Computed values

Task: estimate the evGW0 from r2SCAN result for Pb(BF₄)Cl (space group Pmn2₁).
Answer: minimum direct band gap (evGW0) 7.46 eV

Q: What does evGW0 from r2SCAN give for HfSe₃ (space group P2₁/m)?
A: The minimum direct band gap (evGW0) is 1.66 eV.

In experiments on MgSiP2 (I-42d), the band gap is 2.2 eV.
Task: estimate the evGW0 from r2SCAN result for chalcopyrite MgSiP₂ (space group I-42d).
Answer: minimum direct band gap (evGW0) 2.40 eV

Task: estimate the evGW0 from r2SCAN result for AgAl₃As₂Te₂ (space group P-4m2).
Answer: minimum direct band gap (evGW0) 2.11 eV